{"formula": "Ge2Bi2S5", "case": "2D slab, with the lattice vectors of Ge2Bi2Se5", "xc": "TASK", "computed minimum direct band gap [eV]": 1.293}
{"formula": "hexagonal iron germanide", "sg": "P6/mmm", "experimental value": "ordered moment = 1.67 μB (hexagonal, for Fe, 4.2 K)", "xc": "TM", "DOS within ~0.2 eV of EF [states/eV per atom]": 0.675, "near-EF spin polarization [%]": -41.28, "max. atomic spin moment ms [μB]": 1.472}
{"formula": "6H-silicon carbide", "sg": "P63mc", "case": "shear strain of +0.75% between the [1-100] and [11-20] directions", "experimental value": "unstrained SiC (6H, P63mc): electron mass = 0.69 m_e", "xc": "PBEsol", "remark": "doubtful", "me* [m₀]": 0.48}
{"formula": "3R β-CuCNS", "case": "+1.6% strain along the [11-20] axis, no transverse cell relaxation", "experimental value": "CuCNS (rhombohedral beta-CuCNS, R3m): smallest direct gap = 3.84 eV (film, UV-vis absorption)", "xc": "DSH", "computed minimum direct band gap [eV]": 4.819}
{"formula": "orthorhombic Nb3Ga4", "sg": "Immm", "xc": "PBEsol", "formation enthalpy [eV per atom]": -0.23}
{"formula": "monoclinic NaInAs", "sg": "C2/m", "xc": "PET-MAD-S 1.6 (machine-learned potential)", "formation enthalpy [eV per atom]": -0.49}
{"formula": "triclinic C8H10N2O6", "sg": "P1", "case": "uniaxial strain ∥ [100]: +1.2%", "xc": "M11", "computed minimum direct band gap [eV]": 9.924}
{"formula": "trigonal V2SnO6", "sg": "P-31m", "case": "in the ferromagnetic phase", "xc": "PBEsol+SOC", "computed band gap Eg [eV]": 0.00}